At the r2SCAN level, neutral v_P (site 2 of 3) in orthorhombic ordered GaP0.875As0.125 (Fmm2) (32-atom cell) shows a mean outward relaxation of the nearest neighbours around the defect of -0.145 Å and a max. displacement of host atoms of 0.703 Å.
At the MS0 level, monoclinic ZnAl5 intermetallic (P2/m) shows a DOS near EF (about ±0.4 eV) of 0.350 states/eV per atom.
At the PBEsol level, hexagonal Ru2CoCu intermetallic (P-6m2) shows an elastic stiffness constant C12 of 189.4 GPa, an elastic stiffness constant C13 of 157.1 GPa, an elastic stiffness constant C33 of 422.3 GPa, an elastic stiffness constant C44 of 75.00 GPa, a highest spin moment of any atom of 0.860 μB and a νH of 0.318.
According to PBEsol, GaAl2NP2 (Imm2) has a GH of 57.36 GPa, an aggregate Young's modulus Y (VRH) of 145.7 GPa, a νH of 0.270, a vL (polycrystal) of 7.416 km s⁻¹, a polycrystalline transverse sound velocity of 4.164 km s⁻¹ and an elastic Debye temperature θD of 539.7 K.
At the HSE06 level, the (001) surface of Mg4VO5 (I4/m) (8.5 Å film) (remark: not the ground state) shows an electron affinity χ of 1.26 eV.
At the r2SCAN+rVV10 level, tetragonal KNa2VO4 (potassium sodium vanadium oxide) (I-42m) shows a calculated minimum vertical band gap of 4.303 eV.
At the r2SCAN+D3(BJ) level, a Zn substitutional on B (site 2 of 2) in beta-CaB4O7 (1 in 16) shows a M_tot per cell of 1 μB and a highest spin moment of any atom of 0.314 μB.
At the LDA level, a nanosheet of Sb1 Sc1 Se1 Te2 shows an electron affinity χ of 4.58 eV.
According to r2SCAN, the (11-20) facet of hexagonal Al1 As1 Ca1 O1 (P6_3mc) (7.8 Å film) has an ionization potential (IP) of 4.91 eV.
According to PBEsol, the (100) facet of tetragonal CaCu2Al2 intermetallic (I4/mmm) (8.3 Å film) has a surface energy σ of 1.17 J m⁻².
At the TM level, the (100) facet of tetragonal ordered ZrIn0.5Al0.5 (I-4m2) (4.1 Å film) (remark: doubtful: it includes the strain energy of another functional's geometry) shows a surface energy σ of 1.83 J m⁻².
At the r2SCAN level, the (001) facet of monoclinic KGaSe2 (potassium gallium selenide) (C2/c) (21.4 Å film) shows an ionization potential (IP) of 5.59 eV.
According to HSE06, the (010) facet of monoclinic Pb3 S1 Se3 Sn1 (Cm) (4.2 Å film) has an electron affinity χ of 3.05 eV.
According to B1WC, zincblende InSb has a calculated electronic band gap of 0.28 eV. In experiments on it, the band gap is 0.23 eV (zinc blende, literature experimental data extrapolated to 0 K).
According to vdW-DF-cx, a neutral Ag-on-Mg antisite (next to 6 Ag and 2 Mg) in Mg4Ag3 (R-3) (28-atom cell, Ag-rich) (remark: doubtful: it includes the strain energy of another functional's geometry) has an E_form of -0.27 eV.
According to r2SCAN+SOC, In_Ga in tetragonal Ca5GaGe2 (calcium gallium germanide) (I4/mcm) (1 in 4) (remark: doubtful: the average over energy may be far from the value at the Fermi level itself, and can even change the other way) has a DOS near EF (about ±0.4 eV) of 0.589 states/eV per atom.